Calculated properties

| Crystal | Space group | System | Functional | Remark | Result | experiment |
|---|---|---|---|---|---|---|
| PbTiCSe | P3m1 | - | DFT (LDA) | - | calculated Eg 0.00 eV | - |
| MgNb2O5 | Cmcm, #63 | - | DFT-PBEsol | - | electronic density of states near the Fermi level (within about 0.4 eV) 0.354 states/eV per atom | - |
| MoSiC2 | P3m1, #156 | +3% equibiaxial strain in (10-10) | DFT-r2SCAN | without LO-TO splitting | top zone-centre optical mode 766 cm⁻¹ | - |
| CoAuIn3 | P3m1 | - | MACE-MPA-0 (machine-learned potential) | - | enthalpy of formation -0.05 eV atom⁻¹ | - |
| Cs2Cu3ZrF12 | R-3m | - | DFT-PBE | doubtful | electronic density of states near the Fermi level (within about 0.4 eV) 0.329 states/eV per atom | - |
| AgCu2Al | Imm2, #44 | - | EAM (force field) | - | volume per atom 14.7 Å^3/atom | - |
| ordered W0.5Mo0.5O3 | P4/mmm, #123 | - | RPBE | doubtful: it includes the strain energy of another functional's geometry | enthalpy of formation -1.83 eV atom⁻¹ | - |
| La4BiSb3 | Pm-3m | -1.5% uniaxial strain along [001] | DFT-PBE | - | calculated Eg 0.00 eV | - |
| WNb2ReS8 | Pmm2 | - | r2SCAN+D3(BJ) | - | maximum distance from W to its first-shell neighbors 2.413 angstrom | - |
| ordered Sn0.25Si0.75 | P-4m2, #115 | +3% equibiaxial strain in (001) | DFT-r2SCAN | - | strain energy per atom 17.46 meV atom⁻¹; mean biaxial stress (tension positive) 3.863 GPa | - |
| CuGaSe2 | P3m1, #156 | - | DFT-PBEsol | - | electronic density of states near the Fermi level (within about 0.2 eV) 0.177 states/eV per atom; ⟨vF⟩ 2.615 10⁵ m/s | - |
| AuSbSe2 | R3m, #160 | - | DFT-r2SCAN | - | calculated Eg 0.00 eV | - |
| TaVO5 | I4mm | - | DFT-PBEsol | doubtful | enthalpy of formation -2.45 eV atom⁻¹ | - |
| rock-salt SrTe | - | +1.6% biaxial (001) strain at constant perpendicular cell length | DFT (LDA) | doubtful | electron band mass 0.34 m0 | - |
| Ta4OsFe2Ir | R-3m | -2.4% uniaxial strain along [0001] | DFT-PBEsol | - | calculated Eg 0.00 eV | - |
| GdMn6Sn6 | P6/mmm, #191 | - | PBE+U | - | enthalpy of formation -0.12 eV atom⁻¹ | - |
| Janus PtSSe | P3m1, #156 | P3m1 ordering, 50% unlike pairs | PBE+D3(BJ) | - | volume per atom 18.4 Å^3/atom | - |
| ordered Ba0.5Ca0.5O | P-6m2, #187 | - | DFT-PBEsol | - | low-frequency dielectric constant 18.2 | - |
| NaLiNb2O6 | R3 | -1.6% biaxial strain in the (11-20) plane | DFT-PBE | - | volume per atom 11.6 Å^3/atom | - |
| CsSrI3 | Pm-3m, #221 | - | DFT-PBE | - | GH 6.02 GPa; Young's modulus E in the Hill approximation 15.65 GPa; elastic stiffness coefficient c11 30.11 GPa; elastic stiffness coefficient c12 4.42 GPa; elastic stiffness coefficient c44 3.43 GPa | - |
| ordered Hf0.5Ti0.5O2 | Pmmm, #47 | shear strain of +4.5% between the [100] and [001] directions | DFT-PBEsol | - | mh* (harmonic average over directions) 2.279 m0; strain energy per atom 7.355 meV atom⁻¹; τ 4.588 GPa | - |
| ordered ZnTe0.25Se0.75 | P-43m, #215 | - | DFT-PBEsol | - | elastic stiffness coefficient c44 37.27 GPa; ν (Hill average) 0.304; longitudinal sound speed in the polycrystalline material 4.224 km s⁻¹; transverse acoustic velocity vT in polycrystalline form 2.243 km s⁻¹; elastic-constant Debye temperature TD 259.6 K | - |
| YZrPt4 | F-43m, #216 | - | SevenNet-l3i5 (machine-learned potential) | - | volume per atom 18.4 Å^3/atom | - |
| MgSnN2 | P3m1 | on the lattice of MgGeN2 | DFT-r2SCAN | without LO-TO splitting | top zone-centre optical mode 784 cm⁻¹ | - |
| GeHf2O6 | C222 | - | DFT-HSE06 | - | calculated Eg 5.88 eV | - |
| BiSbTe3 | Cm, #8 | Cm ordering, 48% unlike pairs | PET-OMat-S+D3(BJ) (machine-learned potential) | - | enthalpy of formation -0.17 eV atom⁻¹ | - |
| Ca2ZrRuO6 | Fm-3m, #225 | - | SCAN | doubtful: it includes the strain energy of another functional's geometry | enthalpy of formation -2.73 eV atom⁻¹ | - |
| PbSi5C3Ge3 | P3m1 | - | DFT-PBEsol | doubtful | electronic density of states near the Fermi level (within about 0.4 eV) 0.271 states/eV per atom | - |
| rhombohedral KAsF6 | R-3 | +1.5% uniaxial strain along [11-20] | PET-MAD-S 1.6 (machine-learned potential) | - | volume per atom 13.8 Å^3/atom | unstrained KAsF6 (R-3): volume 14.17 Å³/atom (291 K, diffraction) |
| ordered Ta0.75Nb0.25S1.75Se0.25 | P3m1, #156 | - | PBE+D3(BJ) | - | a 3.319 angstrom; lattice parameter c 23.53 angstrom; mass per unit volume 6.947 g/cm3; average nearest-neighbour interatomic distance 2.477 angstrom | - |
| MoPt2 | Immm, #71 | shear strain of +1.5% between the [001] and [010] directions | EAM (force field) | - | strain energy per atom 0.571 meV atom⁻¹; τ 0.786 GPa | - |
| ordered Mg0.5Cd0.5Sn0.5Ge0.5O3 | R3, #146 | - | RPBE | - | mh* (harmonic average over directions) 2.043 m0 | - |